DFT results

Crystal & Space group & Case & Theory & Remark & Result & observed \\
\hline
metallic rhodium (0001) & R$\bar{3}$m, No. 166 & d$_{slab}$ = 13.1 Å & HSE06 hybrid DFT & - & work function 4.86 eV & Rh (phase not stated): work function = 4.8 eV (polycrystal, from Richardson plot, thermionic emission) \\
HfSeTe & Cm, No. 8 & - & HSE06+D3(BJ) & doubtful & theoretical band gap 0.21 eV & - \\
TiAl3-type Pd3In & I4/mmm & - & r2SCAN meta-GGA & - & density of states within about 0.4 eV of the Fermi level 0.484 states/eV per atom & - \\
SrN$_{6}$ & Fddd, No. 70 & neutral missing N atom (2-fold site), N-rich case, periodic cell with 56 atoms & SevenNet-0+D3(BJ) (machine-learned potential) & - & defect formation energy -0.47 eV & - \\
W2Mo2STe7 & P3m1 & neutral Te vacancy (site 3 of 7), 36-atom cell & SOGGA & - & theoretical gap between filled and empty levels 0.000 eV & - \\
Zr4Ti3N7 & P-1 & Bi substituting for Ti (site 2 of 2), 1 in 6 & BEEF-vdW & doubtful: it includes the strain energy of another functional's geometry & substitution energy 7.40 eV & - \\
α-sodium monouranate (100) & - & d$_{slab}$ = 11.4 Å & r2SCAN meta-GGA & - & electron affinity 4.13 eV & - \\
Cd5S3Te2 & Imm2 & (100) surface, 4.3 Å film & HSE06 hybrid DFT & - & theoretical smallest direct gap 2.967 eV & - \\
Fe6PtNi5 & Cmmm & - & r2SCAN meta-GGA & - & lattice constant a 3.596 Å; lattice constant b 10.82 Å; lattice constant c 7.186 Å & - \\
VIrCoAl & F$\bar{4}$3m, No. 216 & - & r2SCAN meta-GGA & - & net moment 0.50 μB/atom & - \\
NbHfO4 & P-42_1m & F_O center (next to 2 Hf and 1 Nb), sublattice concentration 1/16 & SevenNet-l3i5 (machine-learned potential) & - & substitution energy 0.27 eV & - \\
HfNi$_{4}$Au & F$\bar{4}$3m, No. 216 & Ni-site Li, 1-in-16 replacement & r2SCAN meta-GGA & - & density of states within about 0.4 eV of the Fermi level 0.676 states/eV per atom & - \\
cubic double perovskite strontium aluminum niobate & - & Nb-site Ga, 1-in-4 replacement & TASK & doubtful & net spin moment of the cell 1.996 μB & - \\
δ-MoN & P63mc & - & optB88-vdW & - & density of states within about 0.4 eV of the Fermi level 0.386 states/eV per atom & - \\
CsRb$_{3}$Pd$_{2}$Se$_{4}$ & Cm, No. 8 & - & DFT (PBEsol) & - & bulk modulus 29 GPa & - \\
Hf$_{5}$ZrGa$_{2}$O$_{2}$ & Amm2, No. 38 & - & HSEsol+SOC & - & density of states within about 0.4 eV of the Fermi level 0.395 states/eV per atom & - \\
Nb$_{5}$In (110) & P4/mmm, No. 123 & d$_{slab}$ = 9.6 Å & HSE06 hybrid DFT & doubtful: it includes the strain energy of another functional's geometry & surface energy 2.13 J/m2 & - \\
SrTiO3 & R-3 & (11-20) surface, 5.4 Å film & HISS & - & theoretical smallest direct gap 5.972 eV & bulk SrTiO3 (cubic perovskite, Pm-3m): smallest direct gap = 3.77 eV (single crystal, 300 K, spectroscopic ellipsometry) \\
InAuNiSn & C2/m & (010) surface, 10.3 Å film & SOGGA & - & work function 4.48 eV & - \\
RhPCl$_{2}$ & P3m1, No. 156 & - & PET-OMat-S+D3(BJ) (machine-learned potential) & - & volume 19.7 Å³/atom & - \\
NbPd$_{2}$ (010) & Immm, No. 71 & d$_{slab}$ = 11.7 Å & HSE03 & - & theoretical band gap 0.00 eV & - \\
FeCoNi$_{6}$ & Cmcm, No. 63 & - & EAM (force field) & - & transverse speed of sound in a polycrystal 2.931 km/s; elastic Debye temperature 438.7 K & - \\
hafnium mononitride & P6$_{3}$/mmc, No. 194 & - & r2SCAN meta-GGA & - & volume 11.5 Å³/atom & HfN (Fm-3m): volume = 11.53 Å³/atom (diffraction) \\
CdHg$_{2}$ZnS$_{4}$ (100) & I$\bar{4}$2m, No. 121 & d$_{slab}$ = 14.3 Å & HSE06 hybrid DFT & - & electron affinity 5.42 eV & - \\
Sr$_{3}$AsSb & Pmmn, No. 59 & - & DFT (PBEsol) & - & mean electron mass 0.42 m_e & - \\
Y$_{5}$Bi$_{4}$S (110) & I4/m, No. 87 & d$_{slab}$ = 20.4 Å & DFT-LDA & - & work function 4.18 eV & - \\
MgVO$_{3}$ (110) & Cmcm, No. 63 & d$_{slab}$ = 9.3 Å & DFT-LDA & - & net moment 0.20 μB/atom & - \\
SrLa$_{2}$Ag (110) & P4mm, No. 99 & d$_{slab}$ = 10.6 Å & PET-OMAD-S (machine-learned potential) & - & surface energy 0.52 J/m2 & - \\
CsZnAs & C2/m & Si substituting for As, 1 in 12 & AM05 & doubtful & net spin moment of the cell 0.154 μB; largest spin moment on one atom 0.075 μB & - \\
NbPt$_{12}$Al$_{3}$ & P4/mmm, No. 123 & neutral missing Pt atom (site 1 of 5), supercell of 32 atoms & DFT (PBEsol) & - & density of states within about 0.4 eV of the Fermi level 0.429 states/eV per atom & - \\
Ti$_{2}$TaFe & P4/mmm, No. 123 & - & r2SCAN meta-GGA & - & density of states within about 0.4 eV of the Fermi level 0.774 states/eV per atom & - \\
RuPdAs & F$\bar{4}$3m, No. 216 & - & HISS & - & density of states within about 0.4 eV of the Fermi level 0.323 states/eV per atom & - \\